Calculated properties

- (100)-oriented YIr3 surface [C2/m], thickness t = 4.3 Å: DFT-HSE06 electron work function 4.26 eV
- (10-11)-oriented Co2PtNi2 surface [R-3m], thickness t = 8.9 Å: DFT (LDA) (remark: doubtful: it includes the strain energy of another functional's geometry) surface formation energy 2.77 J/m²
- Ti3TaNb3C7 [R3m], Cl substituting for C (site 5 of 7), 14.3% Cl: DFT-HSE06 electronic density of states near the Fermi level (within about 0.4 eV) 0.275 states/eV per atom
- (100)-oriented Pd3Se surface [Cmcm], thickness t = 11.5 Å: PET-OMat-S (machine-learned potential) surface formation energy 1.16 J/m²
- In3GaTe3Se [Cm], I substituting for Te (site 2 of 2), 8.33% I: DFT-r2SCAN calculated gap between the highest occupied and lowest unoccupied levels 0.000 eV
- Al2B4SbAs5 [Cm]: PET-OMAD-S (machine-learned potential) mean atomic volume 17.1 Å³/atom
- Sr6IrRh [Amm2], neutral Sr vacancy (site 4 of 4), 24-atom cell: DFT-HSE06 electronic density of states near the Fermi level (within about 0.4 eV) 0.487 states/eV per atom
- HfTiMoCo [F-43m], V_Ti^{0} defect, 32-atom supercell, referenced to the pure elements: PET-OMat-S (machine-learned potential) E_f 4.17 eV
- wurtzite-stannite Cu2CdSiS4, Br_S defect (site 2 of 3), substituted fraction x = 1/16: DFT-HSE06 energy of substitution 1.95 eV
- YScN2 [I41/amd], (001) surface, 13.9 Å film: TASK ionization energy 2.83 eV
- (001)-oriented Ga2GeO5 surface [Cmcm], thickness t = 14.4 Å: DFT-HSE06 surface formation energy 1.16 J/m²
- Mg2CdZnTe4 [Pmm2], Zn_Te^{0} defect (next to 2 Cd and 2 Mg), 32-atom supercell, referenced to the pure elements: DFT-PBEsol E_f 3.36 eV
- Mo5Sb4 [I4/m]: DFT-r2SCAN a 10.15 angstrom, lattice parameter c 3.454 angstrom
- Cd3Hg2Se2S3 [Imm2]: DFT-HSE06 mean atomic volume 27.1 Å³/atom
- (0001)-oriented Ca2Ag6Zn surface [P-3m1], thickness t = 12.1 Å: r²SCAN+D3(BJ)-ATM calculated energy gap 0.00 eV
- ScTaFe4 [F-43m]: DFT-r2SCAN electronic density of states near the Fermi level (within about 0.4 eV) 0.535 states/eV per atom, spin polarization near the Fermi level 6.33 %, largest atomic spin magnetic moment 2.445 μ_B; vs experiment: ScTaFe4 (alloy, P63/mmc): ordered moment = 0.32 μB (for Fe, 1.5 K, neutron powder diffraction)
- Mn2Ag2AlS6, (010) film, about 10 Å thick (on the ordered crystal's own axes): WC total magnetic moment per atom 0.56 μB per atom
- (100)-oriented ThCr2Si2-type HoFe2Si2 surface, thickness t = 3.9 Å: DFT-r2SCAN (remark: doubtful: the cell isn't fully relaxed) electronic density of states near the Fermi level (within about 0.2 eV) 0.878 states/eV per atom, spin polarization near the Fermi level -39.46 %, largest atomic spin magnetic moment 3.775 μ_B
- (10-11)-oriented MgBe2N2 surface [P-3m1], thickness t = 13.6 Å: DFT-HSE06 ionization energy 4.61 eV
- RbAgF2 [R-3m]: HSE03 calculated energy gap 4.01 eV
- Hf3Nb3Pd4Al6 [Amm2]: DFT-HSE06 electronic density of states near the Fermi level (within about 0.4 eV) 0.415 states/eV per atom, formation energy referenced to the P-62m phases of Hf3Pd2Al3 and Nb3Pd2Al3 18.81 meV atom⁻¹
- (001)-oriented Ti2Mo surface [I4/mmm], thickness t = 14.1 Å: TM (remark: doubtful: it includes the strain energy of another functional's geometry) surface formation energy 1.83 J/m²
- CaMgSn [P4/nmm], As_Sn defect, substituted fraction x = 1/8: r²SCAN+SOC (remark: doubtful: it includes the strain energy of another functional's geometry) energy of substitution -0.49 eV
- (110)-oriented Ta4WRu surface [P4/mmm], thickness t = 9.0 Å: DFT-r2SCAN surface formation energy 2.92 J/m²